{"formula": "monoclinic Co3Al4", "sg": "C2/m", "case": "(110) face, 10.9 Å film", "xc": "DFT (PBEsol)", "surface energy γ [J m⁻²]": 1.9}
{"formula": "tetragonal NaAlSi", "sg": "P4/nmm", "case": "(100) face, 16.4 Å film", "xc": "RPBE", "density of states within about 0.2 eV of the Fermi energy [states/eV per atom]": 0.086}
{"formula": "rhombohedral ScGaAlInO6", "sg": "R3", "case": "cadmium substitutional on aluminum (Cd_Al), 1 in 4", "xc": "vdW-DF-C09", "remark": "doubtful: a missing or small moment may come from starting with too little spin, or none", "net magnetic moment of the simulation cell (spin only) [μB]": 0.000, "largest local magnetic moment (spin contribution) [μB]": 0.000}
{"formula": "tetragonal Bi2O2S", "sg": "I4/mmm", "xc": "DFT (PBEsol)", "length of lattice vector a [Å]": 3.823, "length of lattice vector c [Å]": 11.92}
{"formula": "TaWS4", "sg": "Cm", "case": "sheet, 2 layers", "xc": "r2SCAN+rVV10", "remark": "doubtful", "work function Φ [eV]": 5.8}
{"formula": "trigonal HgCdZn2S4", "sg": "P3m1", "case": "aluminum substitutional on zinc (Al_Zn) (site 2 of 2), 1 in 8", "xc": "DFT (PBEsol)", "energy of substitution [eV]": 0.4}
{"formula": "Rb3TaO8", "sg": "I-42m", "xc": "DFT-LDA", "incompressibility [GPa]": 43}
{"formula": "cubic ZrSiO4", "sg": "F-43m", "xc": "PW91", "enthalpy of formation [eV/atom]": -3.0, "measured": "ZrSiO4 (zircon, I41/amd): formation enthalpy -2034.2 kJ/mol (298 K)"}
{"formula": "trigonal CdZnSe2", "sg": "P3m1", "case": "(11-20) face, 8.3 Å film", "xc": "HSE06@PBE", "calculated VBM–CBM gap [eV]": 2.7, "measured": "bulk CdZnSe2 (alloy, F-43m): band gap 2.1 eV (experimental value quoted from Adachi's 2009 compilation)"}
{"formula": "BiSbSTe2", "case": "phosphorus substitutional on tellurium (P_Te) (next to 2 Bi and 1 Sb) in a sheet, 12.5% P", "xc": "DFT (PBEsol)", "remark": "doubtful", "net magnetic moment of the simulation cell (spin only) [μB]": 0.353, "largest local magnetic moment (spin contribution) [μB]": 0.027}
{"formula": "β-Ga2O3", "sg": "C2/m", "case": "(100) face, 5.9 Å film", "xc": "DFT-LDA", "ionization potential (IP) [eV]": 7.3}
{"formula": "tetragonal ScZr2TaO8", "sg": "I-4", "xc": "DFT (PBE)", "remark": "doubtful", "me* [m0]": 1.68}
{"formula": "LuAuGe", "sg": "P63mc", "case": "(11-20) surface, 8.9 Å film", "xc": "PET-OMat-S (machine-learned potential)", "surface energy γ [J m⁻²]": 1.2}
{"formula": "hexagonal LiBC", "sg": "P6_3/mmc", "case": "(11-20) face, 8.2 Å film", "xc": "DFT (PBE)", "calculated direct gap Eg,dir [eV]": 1.244}
{"formula": "trigonal Al5GaAs6", "sg": "P31m", "case": "(10-10) face, 12.1 Å film", "xc": "DFT (PBE)", "nearest-neighbor distance averaged over all atoms [Å]": 2.455, "height difference between the highest and lowest nuclei in the film [Å]": 10.53, "shortest interatomic distance [Å]": 2.418}
{"formula": "WC-type MoP", "case": "(11-20) face, 8.0 Å film", "xc": "DFT (PBEsol)", "surface energy γ [J m⁻²]": 2.7}
{"formula": "gamma-TiCu", "sg": "P4/nmm", "case": "(100) surface, 9.4 Å film", "xc": "PW91", "surface energy γ [J m⁻²]": 2.2}
{"formula": "rock-salt InN", "case": "neutral interstitial hydrogen (H_i), 32-atom cell, In-rich", "xc": "PBE+D3(BJ)", "remark": "doubtful: it includes the strain energy of another functional's geometry", "E_f [eV]": 1.2}
{"formula": "orthorhombic TaZnB4", "sg": "Pmmm", "case": "germanium substitutional on zinc (Ge_Zn), 1 in 4", "xc": "DFT (PBE)", "density of states within about 0.4 eV of the Fermi energy [states/eV per atom]": 0.197}
{"formula": "Ti2CN", "sg": "P4/mmm", "case": "neutral Ti vacancy (next to 2 C and 4 N), 32-atom cell", "xc": "DFT (PBEsol)", "average outward displacement of the defect's nearest neighbors [Å]": 0.068, "maximum atomic displacement in the host lattice [Å]": 0.075}
{"formula": "trigonal Al6GaBAs8", "sg": "P3m1", "xc": "DFT (PBEsol)", "incompressibility [GPa]": 75}
{"formula": "rhombohedral Tl3SbS3", "sg": "R3m", "case": "tellurium substitutional on sulfur (Te_S), 1 in 12", "xc": "DFT (PBE)", "remark": "doubtful: it includes the strain energy of another functional's geometry", "energy of substitution [eV]": 0.4}
{"formula": "CsCl-type CsI", "sg": "Pm-3m", "case": "(110) surface, 9.9 Å film", "xc": "HSE06 hybrid DFT", "EA [eV]": 1.4, "measured": "CsI (Pm-3m): electron affinity 0.1 eV"}
{"formula": "Rb2O", "sg": "R-3m", "case": "(10-11) surface, 18.2 Å film", "xc": "DFT (PBE)", "EA [eV]": 1.5}